When PbZnSSe (space group P3m1, #156) is calculated with r2SCAN+D3(BJ), the theoretical min. direct gap is 0.511 eV.
When ordered SnS1.75Se0.25 (space group R3m, #160) (uniaxially strained by +2.4% along [11-20], zero transverse strain) is calculated with DFT (PBEsol), the strain energy is 2.985 meV per atom and the longitudinal stress in uniaxial tension (+) or compression (−) is 1.733 GPa.
When W2Re2S4TeSe3 (space group Pm, #6) is calculated with DFT-LDA, the theoretical electronic band gap is 0.00 eV.
When CdHgZnS3 (space group Imm2, #44) is calculated with Stillinger-Weber (force field), the minimum optical phonon frequency ω_min at the Γ point (imaginary modes negative) is 66.51 cm^-1.
We ran PET-OMAD-S+D3(BJ) (machine-learned potential) on CdMgSSe (space group P3m1, #156) (remark: without LO-TO splitting) and found that its ω_max(Γ) is 329 cm^-1.
We ran r2SCAN meta-GGA on Ag4Mn3NiO8 (space group C2/m, #12) and found that its maximum atom-resolved spin moment is 3.790 Bohr magnetons.
Experimentally, Si0.5Ge0.5 (diamond-type random alloy, Fd-3m) has a highest zone-centre phonon of 490 cm⁻¹ (film, 300 K, Raman scattering). We ran Tersoff (force field) on ordered Si0.5Ge0.5 (space group Pmna, #53) (under +3% shear between [100] and [010]) (remark: without LO-TO splitting) and found that its ω_max(Γ) is 518 cm^-1.
We ran DFT (PBEsol) on Cu3Se2 (space group P4mm, #99) and found that its minimum optical phonon frequency ω_min at the Γ point (imaginary modes negative) is 70.84 cm^-1.
We ran PBE+D3(BJ) on TaMoP2Cl2 (space group P-6m2, #187) (under 1 GPa pressure) and found that its a is 3.076 angstrom, its unit cell dimension c is 12.47 angstrom, its calculated density is 6.657 g/cm3, its mean NN distance is 2.485 angstrom, its shortest bond length from P to its first coordination sphere is 2.454 angstrom and its longest P–neighbour distance in the first coordination sphere is 2.454 angstrom.
We ran DFT (PBE) on Sc2In2AlN5 (space group R3m) and found that its average electron effective mass is 0.41 m0.
We ran optB88-vdW on moncheite (PtTe2) and found that its D(E) averaged from about 0.2 eV below to about 0.2 eV above EF is 0.438 states/eV per atom, its Voigt–Reuss–Hill shear modulus is 28.14 GPa, its Young's modulus (Voigt–Reuss–Hill average) is 70.68 GPa, its elastic constant C11 is 139.8 GPa, its elastic constant C12 is 44.01 GPa and its elastic constant C13 is 29.27 GPa.
When Ni4AgCuSn2 (space group R-3m, #166) (uniaxial strain ∥ [0001]: +2.25%) is calculated with DFT-LDA, the D(E) averaged from about 0.2 eV below to about 0.2 eV above EF is 0.519 states/eV per atom.
When Mg3Zn4O7 (space group Cm, #8) (ordering with Cm symmetry, 52% of pairs unlike) is calculated with r2SCAN meta-GGA, the heat of formation is -2.19 eV/atom.
When NaAgB2Se4 (space group I422, #97) is calculated with PBE+D3(BJ) (remark: doubtful: it includes the strain energy of another functional's geometry), the heat of formation is -0.24 eV/atom.
We ran DFT (PBEsol) on CdGeO3 (space group R-3c) (+2% biaxial strain in the (0001) plane, other dimensions held) and found that its mean NN distance is 2.004 angstrom, its shortest bond length from O to its first coordination sphere is 1.950 angstrom and its longest O–neighbour distance in the first coordination sphere is 1.950 angstrom.
When CaPbZr2O6 (space group P4/mmm, #123) is calculated with DFT (PBE), the heat of formation is -2.77 eV/atom.